Simulation summary

## ε-dititanium nitride, substitutional vanadium on the titanium site, 6.25% V
DFT-PBEsol results
near-Fermi-level density of states (DOS, window half-width ≈ 0.4 eV): 0.507 states/eV per atom

## HfCoAl2 (space group P4/mmm), Ti substituting for Hf, 1 in 8
DFT-HSE06 results
near-Fermi-level density of states (DOS, window half-width ≈ 0.4 eV): 0.377 states/eV per atom
spin polarization near the Fermi level: -21.85 %
highest spin moment of any atom: 1.409 Bohr magnetons

## ordered Ga0.375Al0.625As (space group No. 8)
DD-PBE0+SOC results
calculated largest eigenvalue gap in the neighborhood of the Fermi level: 1.601 eV
calculated gap between the highest occupied and lowest unoccupied levels: 1.601 eV

## Li8IrO6 (space group No. 148), substitutional lead on the lithium site (4-fold site), 12.5% Pb
OFR2 results
near-Fermi-level density of states (DOS, window half-width ≈ 0.4 eV): 0.004 states/eV per atom
total spin moment per cell: 0.000 Bohr magnetons
highest spin moment of any atom: 0.000 Bohr magnetons

## GaAl3BAs5 (space group R3m), (11-20) surface, 3.9 Å film
DFT-HSE06 results
mean nearest-neighbour (NN) spacing: 2.267 Å
slab thickness between the outermost nuclei: 2.614 Å
minimum interatomic distance: 1.972 Å

## Zr2VC(11-20) surface (space group No. 194), 4.8 Å film
r2SCAN+D3(BJ)-ATM results
remark: doubtful
surface energy: 2.15 J m-2

## Ga3PAs2(110) surface (space group No. 36), 11.6 Å film
MACE-MPA-0+D3(BJ) (machine-learned potential) results
surface energy: 0.82 J m-2

## SiC (carborundum) (space group No. 36)
DFT-r2SCAN results
cell volume per atom: 10.3 Å³ per atom
measured: volume = 10.35 Å³/atom (292 K, diffraction)

## NbW3Mo2 (space group P4/mmm)
DFT-PBEsol results
near-Fermi-level density of states (DOS, window half-width ≈ 0.2 eV): 0.475 states/eV per atom
polycrystalline shear modulus in the Voigt-Reuss-Hill approximation: 131.6 GPa
Young's modulus (Voigt–Reuss–Hill average): 342.0 GPa
stiffness matrix element C11: 500.1 GPa
stiffness matrix element C12: 180.2 GPa
stiffness matrix element C13: 172.6 GPa

## Al3P2As (space group No. 6), neutral arsenic vacancy (site 1 of 2), 48-atom cell
DFT-r2SCAN results
mean outward displacement of first-shell atoms from the defect site: -0.220 Å
maximum host-atom displacement Δr_max: 0.400 Å

## pyrite-type GeN2 (space group Pa-3), O substituting for N, 1 in 16
DFT (LDA) results
remark: doubtful: it includes the strain energy of another functional's geometry
substitutional energy: -0.15 eV

## BaSnO3 (barium metastannate) (space group No. 148), (11-20) slab, 11.4 Å film
HSE12 results
remark: doubtful: it includes the strain energy of another functional's geometry
surface energy: 0.66 J m-2